{"formula": "Sn2AgPd2", "sg": "P3m1", "xc": "DFT-PBE", "formation energy [eV/atom]": -0.33}
{"formula": "Dy3AlN", "sg": "Pm-3m", "xc": "MS2", "remark": "doubtful: it includes the strain energy of another functional's geometry", "formation energy [eV/atom]": -0.88}
{"formula": "ZnIn2GeO6", "sg": "P-6m2", "xc": "DFT (LDA)", "formation energy [eV/atom]": -1.79}
{"formula": "KLaFeBiO6", "sg": "F-43m", "xc": "PW91", "remark": "doubtful: it includes the strain energy of another functional's geometry", "formation energy [eV/atom]": -1.74}
{"formula": "Mn5SrAs3", "sg": "Cmcm", "xc": "DFT-PBE", "formation energy [eV/atom]": -0.31}
{"formula": "MoTi4CN4", "sg": "R3m", "xc": "AM05", "remark": "doubtful: it includes the strain energy of another functional's geometry", "formation energy [eV/atom]": -1.41}
{"formula": "CsMo2Se6", "sg": "Fd-3m", "xc": "DFT-PBE", "formation energy [eV/atom]": -0.28}
{"formula": "SrPbO3", "sg": "Pm-3m", "xc": "DFT-r2SCAN", "remark": "doubtful: it includes the strain energy of another functional's geometry", "formation energy [eV/atom]": -1.84, "observed": "SrPbO3 (Pnma): formation enthalpy -949.4 kJ/mol, or -1.968 eV/atom (powder, 298.15 K, isoperibol solution calorimetry in 6M HCl)"}
{"formula": "RuNiIrSi6", "sg": "Imm2", "xc": "DFT-PBEsol", "formation energy [eV/atom]": -0.47}
{"formula": "IrScSi3", "sg": "I4mm", "xc": "SevenNet-0 (machine-learned potential)", "formation energy [eV/atom]": -0.69}
{"formula": "LiNbO3-type ZnGeO3", "sg": "R3c", "xc": "DFT-PBE", "remark": "doubtful: it includes the strain energy of another functional's geometry", "formation energy [eV/atom]": -1.39}
{"formula": "ZnCaK2F6", "sg": "P4/mmm", "xc": "DFT (LDA)", "remark": "doubtful: it includes the strain energy of another functional's geometry", "formation energy [eV/atom]": -3.16}